Simulation summary

BeZrC (P6_3/mmc); r²SCAN; bulk modulus 214 GPa
CsMnF4 (P4/n); r2SCAN+U; bulk modulus 41 GPa [experiment: bulk modulus 25 GPa (powder, 295 K, energy-dispersive X-ray diffraction under pressure)]
LaTiNbO6 (C2); r²SCAN; bulk modulus 128 GPa
Zr2CoGe2 (C2/m); r²SCAN; bulk modulus 146 GPa
TiNaKO3 (C2/c); r²SCAN; bulk modulus 67 GPa
SnBaK2Te4 (I-42m); r2SCAN+rVV10; bulk modulus 20 GPa
divanadium pentoxide (P2_1/m); r2SCAN+rVV10; bulk modulus 53 GPa [experiment: V2O5 (Pmmn): bulk modulus 50 GPa]
Pt6Al3Si (Pmn21), no spin; GGA-PBE; bulk modulus 167 GPa
TlB3O6 (C2); r2SCAN+rVV10; bulk modulus 56 GPa
Pd8B (P-3m1); r²SCAN; bulk modulus 177 GPa
gadolinium oxytelluride (I4/mmm); r2SCAN+rVV10; bulk modulus 86 GPa
IrRu5Si4 (P4mm), spin-restricted; GGA-PBE; bulk modulus 264 GPa
ReOsO6 (Fm-3m); r²SCAN; bulk modulus 257 GPa
rutile HfO2 (P42/mnm); r2SCAN+rVV10; bulk modulus 232 GPa [experiment: HfO2 (PbCl2 type, Pnma): bulk modulus 340 GPa]
VBO4 (I4_1/amd); GGA-PBE; bulk modulus 248 GPa
HfW3O8 (Pm), no spin; r²SCAN; bulk modulus 211 GPa
pyrite-type PbO2 (Pa-3); GGA-PBE; bulk modulus 131 GPa [experiment: PbO2 (III): bulk modulus 223 GPa]
Ir2CaB2 (Fddd); GGA-PBE; bulk modulus 176 GPa
NbTaTi2 (Fm-3m); GGA-PBE; bulk modulus 141 GPa
delafossite copper aluminum dioxide (R-3m); r2SCAN+U; bulk modulus 188 GPa [experiment: bulk modulus 200 GPa (high-pressure X-ray diffraction)]
LaAsO4 (I41/amd); r²SCAN; bulk modulus 117 GPa
ZrGa4 (P4/mmm), no spin; GGA-PBE; bulk modulus 83 GPa
γ-dinickel orthosilicate; r²SCAN; bulk modulus 226 GPa [experiment: bulk modulus 223 GPa (spinel)]
Co3Re3W2B4 (Pm); r²SCAN; bulk modulus 358 GPa